DFT results

Task: estimate the r2SCAN meta-GGA result for Ti3AlC2 (space group P63/mmc).
Answer: lattice constant c 18.641 Å
Experiment gives it a = 3.06, c = 18.66 Å (powder, X-ray diffraction).

Task: estimate the r2SCAN meta-GGA result for hcp Sc (space group P63/mmc, #194).
Answer: lattice constant c 5.337 Å
When it is measured, a = 3.309, c = 5.256 Å (hcp).

Task: estimate the HSE06 hybrid DFT result for C14 HfAl2 (space group P63/mmc, #194).
Answer: lattice constant c 8.615 Å
As measured, it has a = 5.241, c = 8.674 Å (powder X-ray diffraction).

Q: What does r2SCAN meta-GGA give for C40 VSi2 (space group P6422)?
A: The lattice constant c is 6.331 Å.
In the lab, it shows a = 4.571, c = 6.372 Å.